C10H8N2S2 (P21/c), at 6 GPa
functional: HSE06+D3
calculated Eg (direct): 3.288 eV
hole effective mass (harmonic mean over directions): 1.090 m_0

AlY₃La₄O₁₂ (P1̄), +2.4% biaxial strain in the (100) plane
functional: GW (G0W0 from HSE06)
calculated Eg (direct): 6.582 eV

beta-CuCNS (R3m)
functional: HSE06 hybrid DFT
calculated Eg (direct): 3.675 eV
measured: CuCNS (rhombohedral beta-CuCNS, R3m): smallest direct gap 3.84 eV (film, UV-vis absorption)

C₃₀H₁₈ (P2₁/c)
functional: MS1
calculated Eg (direct): 2.761 eV

GaBi₃S₃Te₃ (Pm), +1.2% biaxial strain in the (001) plane
functional: GW (G0W0 from r2SCAN)
calculated Eg (direct): 1.234 eV
median ħω of optical transitions: 3.535 eV

PtSn₂HfS₈ (P3m1), +1.2% biaxial strain in the (0001) plane
functional: GW (G0W0 from HSE06)
calculated Eg (direct): 2.356 eV
median ħω of optical transitions: 5.595 eV

Ba₄AsTe₂I (I4/mmm)
functional: HSE06 hybrid DFT
calculated Eg (direct): 1.473 eV
hole effective mass (harmonic mean over directions): 0.541 m_0

AuNaC₂ (P4/mmm), +1% biaxial strain in the (001) plane
functional: HSE06 hybrid DFT
calculated Eg (direct): 2.243 eV
energy relative to the unstrained structure: 0.562 meV per atom
mean in-plane stress σ∥ (positive = tensile): 0.470 GPa

Tl3AsO4 (P-43n)
functional: HSE06 hybrid DFT
calculated Eg (direct): 2.394 eV

TaLiO₂ (P6₃/mmc)
functional: DD-r2SCANH
calculated Eg (direct): 2.854 eV

HgMgRb₂F₆ (Fm3̄m)
functional: QSGW
calculated Eg (direct): 8.341 eV

Tl6WO12 (R-3), +4.5% shear strain between [11-20] and [0001]
functional: HSE06 hybrid DFT
calculated Eg (direct): 1.377 eV
median ħω of optical transitions: 5.778 eV

CuAgGa2S3Te (Cm)
functional: rMS-RPBEl
calculated Eg (direct): 0.361 eV

H₆SeSBr₂ (R3m), +1% biaxial strain in the (0001) plane
functional: r2SCAN meta-GGA
calculated Eg (direct): 4.797 eV

Na₂CsP (Fm3̄m)
functional: HSEsol
calculated Eg (direct): 1.689 eV
hole effective mass (harmonic mean over directions): 0.332 m_0

LuHBrI (P3̄m1)
functional: r2SCAN meta-GGA
calculated Eg (direct): 3.850 eV

HgCuNaSiS₄ (I4̄)
functional: HSE12s
calculated Eg (direct): 2.207 eV
hole effective mass (harmonic mean over directions): 1.465 m_0

TlCs₂Cl₅ (I4mm), -0.75% uniaxial strain along [110]
functional: r2SCAN meta-GGA
calculated Eg (direct): 2.760 eV

scheelite hafnium germanate, +2.4% biaxial strain in the (110) plane, other dimensions held
functional: HSE06 hybrid DFT
calculated Eg (direct): 5.885 eV
median ħω of optical transitions: 11.02 eV

C6H14O5 (C2), at 3 GPa
functional: HSE06+D3
calculated Eg (direct): 7.978 eV
hole effective mass (harmonic mean over directions): 1.844 m_0

CoLiC₄O₄ (P4̄3m), at 4 GPa
functional: DFT-LDA
calculated Eg (direct): 4.098 eV

Zr₂N₂O (I4/mmm), +3% biaxial strain in the (100) plane
functional: evGW0@r2SCAN
calculated Eg (direct): 3.127 eV

Zn₄SiGeO₈ (C2/m)
functional: vdW-DF3-opt1
calculated Eg (direct): 1.751 eV

CaP₂O₄ (I4/mmm)
functional: r2SCAN meta-GGA
calculated Eg (direct): 1.377 eV